Calculated properties

Within r2SCAN meta-GGA, MgZnTh2N4 [Pmm2] is found to have a theoretical minimum vertical band gap of 0.945 eV.

Within HSE06 hybrid DFT, ZrNbSe₄ [I-4m2] (-1.5% uniaxial strain along [001], other dimensions held) is found to have a density of states within about 0.2 eV of the Fermi energy of 0.315 states/eV per atom.

KScMnCl₆ [P312] was studied in HSE06 hybrid DFT, where its mean atomic volume equals 29.0 Å³ per atom.

Within DFT (PBEsol), ScLaAgCu [F-43m] is found to have a ΔE_f of -0.12 eV atom⁻¹.

Within r2SCAN meta-GGA, TaNiCu₄ [F-43m] (on the lattice of TaPtCu4) is found to have a mean NN distance of 2.515 angstrom and a Ni-site bond length averaged over the 16 nearest neighbours of 2.825 angstrom.

Nb₃Mo₂WB₆ [C2] was studied in MS0, where its ΔE_f equals -0.56 eV atom⁻¹.

Within r2SCAN+rVV10, VMoP₂ [Pmm2] (1 + 1 superlattice) is found to have a mean atomic volume of 13.8 Å³ per atom.

Mg4ScAg [P4/mmm] was studied in HSE06 hybrid DFT, where its compression modulus equals 48 GPa.

In₅N₃As₂ [R-3m] was studied in r2SCAN meta-GGA, where its lowest zone-centre optic mode frequency (negative when imaginary) equals 51.11 1/cm.

Cu₂HgBrCl₂I [P1] was studied in r2SCAN meta-GGA, where its mean atomic volume equals 27.5 Å³ per atom.

Within r2SCAN meta-GGA, MoSi2-type Au₂Al (-0.5% biaxial strain in the (001) plane) (remark: without LO-TO splitting) is found to have a highest phonon wavenumber at q = 0 (without LO–TO splitting) of 197 1/cm.

BaCu₂Si₂N [I4/mmm] was studied in WC, where its density of states within about 0.2 eV of the Fermi energy equals 0.304 states/eV per atom.

Within DFT (PBEsol), stannite-type CZTS is found to have an isotropic shear modulus μ (Hill approximation) of 30.42 GPa, a Young's modulus E in the Hill approximation of 80.92 GPa, a c11 of 103.3 GPa, a c12 of 68.47 GPa, a c13 of 66.66 GPa and a c33 of 105.2 GPa.

vanadium [Im-3m] (-0.75% uniaxial strain along [111]) was studied in r2SCAN meta-GGA, where its mean atomic volume equals 13.2 Å³ per atom. Measurements on unstrained V (Im-3m) find a volume of 13.72 Å³/atom (diffraction).

Within HSEsol+SOC, TiMo₃B₄ [Pmm2] (on the lattice of TiNb3B4) is found to have a theoretical energy band gap of 0.00 eV.

NbCuAg [P6₃/mmc] was studied in MACE-MPA-0 (machine-learned potential), where its S-wave velocity of the polycrystalline material equals 2.292 km s⁻¹ and its θ_D from the mean sound velocity equals 307.5 K.